Computed values

GGA-PBEsol predicts that Ru4Co2MnNi (Amm2) has a formation energy of 0.05 eV atom⁻¹. Experimentally, Cu2ZnSnS4 (I-4) has a formation enthalpy of -467.6 kJ/mol. MACE-MPA-0 (machine-learned potential) gives the copper zinc tin sulfide Cu2ZnSnS4 (Ama2) a formation energy of -0.46 eV atom⁻¹. GGA-PBEsol gives Re3Fe3Ga2 intermetallic (Pmmm) a formation energy of 0.13 eV atom⁻¹. HSE06 gives the barium bismuth bromide Ba2BiBr (R-3m) a formation energy of -1.66 eV atom⁻¹. MACE-MPA-0 (machine-learned potential) predicts that BaSn3O4 (P-62c) has a formation energy of -1.82 eV atom⁻¹. r²SCAN gives Co2ZnGa intermetallic (I4/mmm) (remark: doubtful: it includes the strain energy of another functional's geometry) a formation energy of -0.04 eV atom⁻¹. HSE06 gives Fe7Ni3 intermetallic (C2/m) (remark: doubtful: it includes the strain energy of another functional's geometry) a formation energy of 0.02 eV atom⁻¹. HSE06 gives CaAlCl6 (Fm-3m) (remark: doubtful: it includes the strain energy of another functional's geometry) a formation energy of -1.47 eV atom⁻¹. r²SCAN predicts that NbVCo6 intermetallic (P-6m2) has a formation energy of 0.02 eV atom⁻¹. GGA-PBEsol predicts that Rb2CdGeSe4 (C2) has a formation energy of -0.73 eV atom⁻¹. GGA-PBEsol predicts that PdCdCu3 intermetallic (C2/c) has a formation energy of -0.07 eV atom⁻¹. MACE-MPA-0 (machine-learned potential) predicts that the barium gold silicide BaAu2Si (R3m) has a formation energy of -0.41 eV atom⁻¹. GGA-PBEsol gives the barium indium antimonide BaIn4Sb2 (C2/m) a formation energy of -0.29 eV atom⁻¹. BLYP+D3 gives Cd3Hg3SSe5 (Cm) (remark: doubtful: it includes the strain energy of another functional's geometry) a formation energy of -0.50 eV atom⁻¹. HSE06 gives Al5N3PBi (R3m) (remark: doubtful: it includes the strain energy of another functional's geometry) a formation energy of -0.75 eV atom⁻¹. r²SCAN predicts that the cadmium nickel oxide Cd5NiO6 (P31m) has a formation energy of -1.11 eV atom⁻¹.